How well do first-principles methods describe LuP5O14 (C2/c)?

### Volume
| source | value | notes |
|---|---|---|
| r2SCAN meta-GGA | 12.61 Å³/atom | calculated |
| expt. | 12.52 Å³/atom | 298 K, diffraction |